Formula & Symmetry & System & Theory & Theoretical band gap [eV] & experiment \\
\hline
Y2InN & R-3m & - & r²SCAN & 0.0 & - \\
MoSnPt$_{2}$Se$_{8}$ & No. 10 & - & HISS & 0.0 & - \\
W$_{2}$Ti$_{2}$S$_{7}$Se & No. 156 & - & DFT-LDA & 0.0 & - \\
AlB2-type CrB$_{2}$ & - & ε$_{biax}$ = +0.75% in the (11$\bar{2}$0) plane & HSE & 0.0 & unstrained CrB2 (P6/mmm): band gap = 0 eV (a metal, no gap) \\
AgSbSe & No. 62 & - & HSE & 0.6 & - \\
LiTiZnGa & No. 47 & - & HSEsol & 0.0 & - \\
Mg$_{5}$AsP$_{7}$ & No. 8 & - & DSH & 1.0 & - \\
L12-ordered Au$_{3}$Cu & - & shear strain of +3.6% between the [110] and [001] directions & HISS & 0.0 & unstrained Au3Cu (ordered L1_2, Pm-3m): band gap = 0 eV (metallic, no gap) \\
CaHfNi2 & P4/mmm & - & GGA-PBEsol & 0.0 & - \\
double perovskite Ba2CdWO6 & Fm-3m & - & r2SCANh & 4.3 & - \\
TiMo$_{5}$Pt$_{2}$ & No. 115 & - & HSE & 0.0 & - \\
Al$_{2}$Se$_{3}$ & No. 9 & - & DFT-LDA & 1.8 & band gap = 3.1 eV \\
ordered Sr$_{1.75}$Ca$_{0.25}$As & No. 160 & - & HISS & 0.0 & - \\
Mg$_{5}$HgSe$_{4}$Te$_{2}$ & No. 156 & - & HSE & 1.4 & - \\
BaAgZnGa2 & I-4m2 & - & HSE & 0.0 & - \\
AlPtCu$_{4}$ & No. 216 & keeping the MgPtCu$_{4}$ lattice & HSE & 0.0 & - \\
ordered Mg$_{0.5}$Cd$_{0.5}$Se & No. 115 & keeping the MgCdS$_{2}$ lattice & r2SCANh & 3.1 & - \\
BaPbLu$_{4}$O$_{8}$ & No. 38 & ε$_{biax}$ = -3% in the (001) plane & HSE & 3.9 & - \\
Mg$_{2}$Ga & No. 189 & - & HSE & 0.0 & - \\
HfNiSi & I4/mmm & - & HSE & 0.0 & - \\
stannite-type Cu$_{2}$ZnSiTe$_{4}$ & - & - & DD-r2SCANH & 1.0 & band gap = 1.47 eV (stannite, 300 K, direct) \\
PtPd$_{2}$ & No. 63 & - & LDA (VWN) & 0.0 & - \\
4H-SiC & - & initial space group P63mc & LC-ωPBE & 8.1 & band gap = 3.25 eV (4H, 300 K) \\
Sr3SeTe2 & P-3m1 & on the lattice of Ba3SeTe2 & r²SCAN & 2.5 & - \\
Cu$_{3}$N & No. 221 & -1.5% axial strain in the [111] direction & CAM-B3LYP & 3.6 & unstrained Cu3N (Pm-3m): band gap = 1.75 eV \\
GaAlN2 & R3m & +2% biaxial strain in the (10-10) plane & LMBJ & 3.4 & - \\
B1 ScN & - & - & HSE & 0.9 & band gap = 0.9 eV \\
Zr2NiGe & P21/m & - & HSEsol & 0.0 & - \\
Cs$_{4}$RbCuO$_{2}$Te & No. 123 & keeping the Cs$_{4}$RbCuO$_{2}$Se lattice & HSE & 2.0 & - \\
HgZn$_{3}$S$_{2}$Se$_{2}$ & No. 35 & - & HSE & 1.8 & - \\
NaSr$_{2}$SbO & No. 123 & - & vdW-DF-C09 & 0.3 & - \\
CaCu$_{2}$AgZn$_{2}$ & No. 164 & - & r2SCAN+rVV10 & 0.0 & - \\